Calculated properties

## S1 Se1 Zn2 [I-42d]
DFT-r2SCAN results
compression modulus: 71 GPa

## thallium aluminum molybdenum oxide (TlAl3Mo3O11) [P6_3mc]
DFT-r2SCAN results
compression modulus: 190 GPa

## hafnium aluminum carbide (HfAl8C7) [R3m]
DFT-r2SCAN results
compression modulus: 173 GPa

## Br1 C2 Hf1 Sc2 [P6_3/mmc]
DFT-r2SCAN results
compression modulus: 122 GPa

## vanadium nickel silicide (V5Ni2Si) [Pmm2]
DFT-r2SCAN results
compression modulus: 214 GPa

## B4 C4 Nd4 Se2 Te1 [Cmce]
r2SCAN+rVV10 results
compression modulus: 115 GPa

## low clinoenstatite MgSiO3
DFT-r2SCAN results
compression modulus: 116 GPa
experiment: bulk modulus = 108.5 GPa (powder, synchrotron X-ray diffraction in a multi-anvil press)

## zirconium tin carbide (Zr4SnC3) [P6_3/mmc]
DFT-PBEsol results
compression modulus: 174 GPa

## lanthanum platinum oxide (La2Pt2O5) [P4_2/m]
DFT-r2SCAN results
compression modulus: 149 GPa

## titanium nitride (Ti3N2) [Immm]
DFT-r2SCAN results
compression modulus: 215 GPa

## iron nickel zinc phosphide (Fe3Ni9Zn2P7) [P-6]
DFT-r2SCAN results
compression modulus: 146 GPa

## gallium zirconium nitride (GaZr4N3) [P6_3/mmc]
DFT-r2SCAN results
compression modulus: 194 GPa

## As2 Se1 Sr2 Th1 [P-3m1]
DFT-r2SCAN results
compression modulus: 57 GPa

## copper beryllium gallium telluride (CuBe2GaTe4) [I-42m]
r2SCAN+rVV10 results
compression modulus: 60 GPa

## Co2SiO4 [Fd-3m]
r2SCAN+U results
compression modulus: 212 GPa
experiment: bulk modulus = 210 GPa (spinel, powder, static compression XRD)

## C16 Ca4 O48 Os1 Sr3 Zn8 [R-3]
DFT-r2SCAN results
compression modulus: 103 GPa